compound  symmetry  case  theory  volume per atom [Å³ per atom]  measured
Ga2NAs  Pmn21  -  PET-OMat-S (machine-learned potential)  16.9  -
BaSr2Mn2O5  Immm  -  PBE+U  16.1  -
InGaAsSb  R3m  +0.75% uniaxial strain along [11-20]  PET-MAD-S 1.6 (machine-learned potential)  28.7  -
IrCo2NiSi8  C2/m  -  r2SCAN  13.2  -
NaCd  Pmmn  -1.2% uniaxial strain along [100]  WC  23.7  -
Ga4NPAs2  Pmm2  -  PBE+D3(BJ)  21.4  -
K5AgS3  P-62m  -  PBEsol  32.0  -
cadmium germanium arsenide  Amm2  +2% biaxial strain in the (001) plane  SevenNet-0 (machine-learned potential)  27.0  -
Hf2Zr2NbN5  R-3m  -  PBEsol  11.4  -
rhombohedral molybdenum disulfide  -  -  PBE+rVV10L  18.2  volume = 17.68 Å³/atom (diffraction)
TaNb4N5  R-3m  at 16 GPa  PBEsol  10.1  -
Cd3SeTe2  P-3m1  -  PBEsol  25.2  -
InGaN2  R3m  -2.4% biaxial strain in the (0001) plane  PBE  13.4  -
YAl3O6  R3  -  r2SCAN  9.6  -
Tl3AsSe2S  Cm  -0.8% uniaxial strain along [001]  PBE  31.0  -
ZrN  P63/mmc  -1.5% uniaxial strain along [11-20]  CHGNet 0.3.0 (machine-learned potential)  12.2  unstrained ZrN (Fm-3m): volume = 11.99 Å³/atom (diffraction)